DFT results

crystal; symmetry; experiment; functional; calculated energy band gap [eV]
LaF3 (lanthanum fluoride); P6_3/mmc; LaF3 (P-3c1): band gap = 10.0 eV (approximate value); PBE0; 10.28
CeBr3 (cerium bromide); P6_3/m; CeBr3 (P63/m): optical gap = 3.6 eV (film, lowest absorption peak); HSE06 hybrid DFT; 4.34
Sr2FeWO6; P21/c; -; r2SCAN+U; 1.63
omega-zirconium; -; band gap = 0 eV (ω, a metal, no gap); r2SCAN meta-GGA; 0.00
Ni2InOF5; I41md; -; r2SCAN+U; 2.43
LiNa5O7Si2; P-1; -; r2SCAN meta-GGA; 4.46
PN2H (phospham); C2; -; HSE06 hybrid DFT; 5.39
Cl6IP; P-42_1m; -; r2SCAN+D4; 2.41
silver zinc zirconium fluoride Ag2ZnZr2F14; C2/m; -; DD-r2SCANH with spin-orbit coupling; 1.91
Cl6PdS2; P-1; -; HSE06 hybrid DFT; 2.83
potassium lithium lanthanum oxide KLiLa2O4; Pmc2_1; -; r2SCAN+rVV10; 3.87
ordered Mg0.75Zn0.25Se; P-43m; -; r2SCAN+rVV10; 2.79
intermetallic MnPdGa4; I4/mmm; -; r2SCAN meta-GGA; 0.00
calcium magnesium selenide CaMg3Se4; P3m1; -; HSE06 hybrid DFT; 1.78
lithium gallium aluminum oxide Li5Ga2Al3O10; P-1; -; r2SCAN meta-GGA; 6.07
AsH2KO2; Imm2; -; HSE06 hybrid DFT; 5.06
gold niobium iodide AuNbI6; P-31c; -; HSE06 hybrid DFT; 0.39
cubic perovskite CsCaCl3; Pm-3m; -; an optimally tuned hybrid with spin-orbit coupling; 8.97
potassium zinc hydride K3ZnH5; I4/mcm; -; HSE06 hybrid DFT; 4.81
yttrium scandium oxide Y3ScO6; R-3; -; DFT (PBE); 4.60
Br4Fr3Ra2Sb; R-3m; -; HSE06 hybrid DFT; 1.23
potassium cobalt oxide KCoO2; P3_221; -; r2SCAN+U; 1.92
chalcostibite copper antimony disulfide; -; optical gap = 1.5 eV (surface oxidised to antimony oxide, optical measurements); HSE06 hybrid DFT; 1.59
barium magnesium iron oxide Ba2MgFeO6; Fm-3m; -; HSE06 hybrid DFT; 0.00